{"formula": "LuGaO3", "sg": "#140", "xc": "DFT-PBE", "volume [Å³/atom]": 11.0}
{"formula": "WMoS4", "sg": "Pm", "case": "+1.5% biaxial strain in the (001) plane", "xc": "GFN1-xTB (tight binding)", "volume [Å³/atom]": 17.6}
{"formula": "BiSbSe3", "sg": "Pnma", "case": "-1% uniaxial strain along [010]", "xc": "PET-OMat-S+D3(BJ) (machine-learned potential)", "volume [Å³/atom]": 26.7}
{"formula": "TiSnTaS6", "sg": "P3m1", "case": "+2% biaxial strain in the (0001) plane", "xc": "r2SCAN+D3(BJ)", "volume [Å³/atom]": 21.0}
{"formula": "SnPbSeTe", "sg": "#11", "case": "under biaxial strain of -2.4% in the (100) plane", "xc": "PET-OMAD-S (machine-learned potential)", "volume [Å³/atom]": 28.9}
{"formula": "Ag2Al3", "sg": "#164", "case": "-3% uniaxial strain parallel to [0001]", "xc": "DFT-PBE", "volume [Å³/atom]": 17.9}
{"formula": "NbNiAl2", "sg": "#225", "xc": "DFT-PBE", "volume [Å³/atom]": 14.6}
{"formula": "HgMg2S2Se", "sg": "#156", "xc": "PET-OMat-S (machine-learned potential)", "volume [Å³/atom]": 25.6}
{"formula": "CsFeBr4", "sg": "P4/mmm", "xc": "DFT (r2SCAN)", "volume [Å³/atom]": 36.1, "lab value": "CsFeBr4 (Pnma): volume 36.72 Å³/atom (299 K, diffraction)"}
{"formula": "D022 TiAl3", "sg": "I4/mmm", "xc": "PET-OMat-S (machine-learned potential)", "volume [Å³/atom]": 15.8}
{"formula": "cubic Ag2O", "xc": "DFT (LDA)", "volume [Å³/atom]": 16.7, "lab value": "volume 17.98 Å³/atom (diffraction)"}
{"formula": "ordered Cd0.25Zn0.75O", "sg": "#156", "case": "under biaxial strain of -1.5% in the (0001) plane", "xc": "DFT-PBEsol", "volume [Å³/atom]": 12.6}
{"formula": "MnRhNiGe", "sg": "#216", "xc": "DFT-PBE", "volume [Å³/atom]": 13.3}
{"formula": "ordered InP0.5As0.5", "sg": "#8", "xc": "DFT-PBE", "volume [Å³/atom]": 28.0}
{"formula": "Hf2TiSiO8", "sg": "#119", "case": "-2.4% uniaxial strain parallel to [110]", "xc": "PET-OMat-S (machine-learned potential)", "volume [Å³/atom]": 11.6}
{"formula": "Nb3Mo3C4", "sg": "#99", "xc": "PET-OMAD-S (machine-learned potential)", "volume [Å³/atom]": 12.0}
{"formula": "CsNi2F6", "sg": "#227", "xc": "PBE+U", "volume [Å³/atom]": 15.2}
{"formula": "ordered Ga0.25Al0.75P", "sg": "#25", "xc": "DFT (r2SCAN)", "volume [Å³/atom]": 19.8}
{"formula": "rutile SnO2", "sg": "#136", "xc": "DFT (r2SCAN)", "volume [Å³/atom]": 12.1, "lab value": "volume 11.92 Å³/atom (diffraction)"}
{"formula": "Hf2Zr3C5", "sg": "R-3m", "case": "+1% biaxial strain in the (10-10) plane", "xc": "DFT-PBE", "volume [Å³/atom]": 13.0}
{"formula": "fluorite TiO2", "sg": "#225", "xc": "DFT (r2SCAN)", "volume [Å³/atom]": 9.2, "lab value": "TiO2 (P42/mnm): volume 10.38 Å³/atom (diffraction)"}
{"formula": "AgCuAl", "sg": "Imm2", "xc": "DFT-PBE", "volume [Å³/atom]": 14.8}
{"formula": "Sb2Te3", "sg": "#62", "xc": "PBE+D3(BJ)", "volume [Å³/atom]": 31.6, "lab value": "Sb2Te3 (R-3m): volume 31.97 Å³/atom (302 K, diffraction)"}
{"formula": "Mg3CdZn2O6", "sg": "#8", "case": "under biaxial strain of +2.4% in the (001) plane", "xc": "PBEsol+D3", "volume [Å³/atom]": 12.6}